rhombohedral antimony, (10-10) in-plane biaxial strain of -2%
functional: PET-OMat-S (machine-learned potential)
volume: 31.3 Å³/atom
lab value: unstrained Sb (R-3m): volume = 30.20 Å³/atom (diffraction)

TaZrSi<sub>2</sub>O<sub>8</sub> in Amm2, under 1.5 GPa pressure
functional: revPBE
remark: doubtful
density of states within about 0.4 eV of the Fermi level: 0.288 states/eV per atom

SnWO<sub>5</sub> in Cc, -3% [010] uniaxial strain, lateral dimensions fixed
functional: PET-OMat-S (machine-learned potential)
energy relative to the unstrained cell: 4.809 meV/atom
uniaxial stress, positive in tension: -4.387 GPa

ordered SnS<sub>1.5</sub>Se<sub>0.5</sub> in Pmc2<sub>1</sub>, +2.4% [010] uniaxial strain, lateral dimensions fixed
functional: HSE06@PBE
calculated smallest direct gap: 1.608 eV

Ti<sub>2</sub>WNiSi<sub>4</sub> in Pm, (001) in-plane biaxial strain of +2.4%, no out-of-plane cell relaxation
functional: PET-OMat-S (machine-learned potential)
energy relative to the unstrained cell: 18.27 meV/atom
mean in-plane stress, positive in tension: 8.172 GPa

RuIr<sub>2</sub>NbO<sub>8</sub> in Cmm2, +0.8% uniaxial strain parallel to [001]
functional: GGA-PBE
density of states within about 0.4 eV of the Fermi level: 0.427 states/eV per atom
spin polarisation near the Fermi level: -3.19 %
largest spin moment on one atom: 0.364 μB
energy relative to the unstrained cell: 0.548 meV/atom
uniaxial stress, positive in tension: 2.135 GPa

Ga2AlN3 in P3m1, -0.8% biaxial strain in the (10-10) plane
functional: PET-MAD-S 1.6 (machine-learned potential)
volume: 10.9 Å³/atom

Sr<sub>2</sub>InNbO<sub>6</sub> in P4/mmm
functional: r²SCAN
remark: doubtful
electron effective mass: 0.48 m_e

indium nitride in F-43m, under 3 GPa pressure
functional: GGA-PBE
calculated band gap: 0.00 eV
lab value: InN (zincblende, F-43m) at ambient pressure: band gap = 0.61 eV (direct)

Ba2SrHfTi2O9 in Cmmm
functional: r²SCAN
longest distance from Sr to its first shell of neighbours: 2.848 Å

InGa<sub>2</sub>AlO<sub>6</sub> in R3, R3 chemical order, 77% hetero-pairs
functional: PET-OMAD-S (machine-learned potential)
energy relative to the R3 order with 54% unlike pairs: 11.17 meV/atom

Ba<sub>2</sub>TaRuO<sub>6</sub> in P4/mmm
functional: MACE-MPA-0 (machine-learned potential)
lowest optical phonon at the zone centre (negative if imaginary): 87.08 cm⁻¹

ordered Si<sub>1.5</sub>Ge<sub>1.5</sub>N<sub>4</sub> in Pm
functional: GGA-PBEsol
shortest distance from Si to its first shell of neighbours: 1.729 Å
longest distance from Si to its first shell of neighbours: 1.777 Å

In2ScSbSe2Te4, sheet, on the lattice of Bi2ScSbSe2Te4
functional: GGA-PBEsol
remark: doubtful
electron affinity: 5.17 eV

CoNiSi<sub>2</sub> in Pmc2<sub>1</sub>, under 6 GPa pressure
functional: GFN1-xTB (tight binding)
volume: 12.4 Å³/atom

Ru<sub>6</sub>Ir in P-3m1
functional: GGA-PBEsol
density of states within about 0.4 eV of the Fermi level: 0.821 states/eV per atom

K2NaNb3O9 in P3m1
functional: RPBE
remark: doubtful: it includes the strain energy of another functional's geometry
formation energy: -2.37 eV/atom

MoSeTe in P-6m2, (0001) in-plane biaxial strain of -1%
functional: PBE+D3(BJ)
remark: doubtful
mean electronic relative permittivity: 17.30
long-wavelength refractive index (mean over directions): 4.159

MnFe2Ni in Pmmm
functional: r²SCAN
density of states within about 0.2 eV of the Fermi level: 0.598 states/eV per atom
mean Fermi velocity: 3.743 10⁵ m/s
spin polarisation near the Fermi level: -51.99 %
largest spin moment on one atom: 3.404 μB

huntite-type LaFe<sub>3</sub>B<sub>4</sub>O<sub>12</sub>, (0001) in-plane biaxial strain of +1.5%, no out-of-plane cell relaxation
functional: rSCAN
remark: not the ground state; doubtful
hole mass (harmonic mean over directions): 6.851 m_e

ordered AlSe<sub>0.5</sub>S<sub>0.5</sub> in P-6m2, (0001) in-plane biaxial strain of +2.4%
functional: HSE06@PBE
calculated smallest direct gap: 2.708 eV

Li<sub>2</sub>Au<sub>3</sub>Cl<sub>6</sub> in C2/m, under 1.5 GPa pressure
functional: GGA-PBE
lattice constant a: 7.870 Å
lattice constant b: 6.758 Å
lattice constant c: 9.254 Å
density: 5.548 g/cm³
mean distance to the nearest neighbour: 2.392 Å
shortest distance from Au to its first shell of neighbours: 2.342 Å

Ca2TiSnO6 in P4/mmm
functional: PET-OMat-S (machine-learned potential)
lowest optical phonon at the zone centre (negative if imaginary): -170.1 cm⁻¹

cubic SrZrO3 in Pm-3m
functional: GW (G0W0@PBE)
calculated band gap: 4.89 eV